Calculated properties

Q: What does LDA give for CsRbOsO4 [I-4]?
A: The calculated smallest direct gap is 1.473 eV.

Task: estimate the HSE06 result for hexagonal KO [P-6m2].
Answer: calculated smallest direct gap 3.903 eV

Task: estimate the CAM-B3LYP result for rhombohedral PbSnSSe [R3m] (1.5 GPa).
Answer: calculated smallest direct gap 3.010 eV

Task: estimate the HSE06 result for monoclinic Li2HgSnSeTe3 [Cm].
Answer: calculated smallest direct gap 1.268 eV

Q: What does LDA give for orthorhombic InAl2P3 [Imm2] (in the InAl2As3 lattice)?
A: The calculated smallest direct gap is 1.406 eV.

Task: estimate the GGA-PBEsol result for trigonal NaHgInBr6 [P312].
Answer: calculated smallest direct gap 1.981 eV

When unstrained HfSe2 (1T, P-3m1) is measured, the smallest direct gap is 2.02 eV (reflectivity).
Q: What does M11-L give for 1T-HfSe2 (under uniaxial strain of -1% in the [0001] direction)?
A: The calculated smallest direct gap is 1.780 eV.

Task: estimate the HISS result for MgAlGaO4 [Imma].
Answer: calculated smallest direct gap 6.444 eV

Q: What does LDA give for BaLa2O4 [Cmcm]?
A: The calculated smallest direct gap is 2.619 eV.

Q: What does v2-sregTM give for trigonal CdBe7S5Se3 [P3m1]?
A: The calculated smallest direct gap is 2.140 eV.

Task: estimate the HSE12s result for InGa4Sb5 [R3m] (at 6 GPa).
Answer: calculated smallest direct gap 0.896 eV

In experiments on Cd0.5Hg0.5C2N2S2 (I-4), the band gap is 3.27 eV.
Task: estimate the DD-RSH-CAM result for tetragonal ordered Cd0.5Hg0.5C2N2S2 [I-4].
Answer: calculated smallest direct gap 5.138 eV

Task: estimate the GW (G0W0 from HSE06) result for tetragonal ordered Ba0.25Sr0.75S [P4/mmm].
Answer: calculated smallest direct gap 4.176 eV

Task: estimate the HSE06 result for tetragonal Al3NAs2 [I-4m2] (under biaxial strain of +4.5% in the (001) plane, other dimensions fixed).
Answer: calculated smallest direct gap 1.143 eV

Task: estimate the WC result for rhombohedral CdScSbTe [R3m].
Answer: calculated smallest direct gap 1.357 eV

Task: estimate the rMGGAC result for monoclinic Pb2CdO2I2 [C2/m].
Answer: calculated smallest direct gap 2.848 eV

Task: estimate the HSE06 result for PbSnTeSe [P21/m] (+1.2% shear strain between [100] and [010]).
Answer: calculated smallest direct gap 0.554 eV

Task: estimate the GW (G0W0 from r2SCAN) result for triclinic RbLi2BiBr3Cl3 [P1] (+1% (100) biaxial strain).
Answer: calculated smallest direct gap 5.794 eV

Q: What does HSE12s give for hexagonal Rn [P63/mmc] (3 GPa)?
A: The calculated smallest direct gap is 5.804 eV.

Q: What does rVV10 give for β-C2H2O4 (1 GPa)?
A: The calculated smallest direct gap is 3.325 eV.

Task: estimate the HSE06 result for Y2O2Te [I4/mmm] (+1.6% uniaxial strain along [100], other dimensions held).
Answer: calculated smallest direct gap 2.889 eV, energy relative to the unstrained cell 2.810 meV/atom and uniaxial stress, positive in tension 3.067 GPa

Task: estimate the HSE06 result for CdZnSeTe [Pmm2].
Answer: calculated smallest direct gap 1.448 eV

Task: estimate the HISS result for Ru4GeSi3 [R3] (at 8 GPa).
Answer: calculated smallest direct gap 1.056 eV

Q: What does LDA give for trigonal ordered CrS1.5Se0.5 [P3m1] (2 GPa) (remark: doubtful: the gap is so narrow that the bands may be crossed or inverted)?
A: The calculated smallest direct gap is 0.588 eV.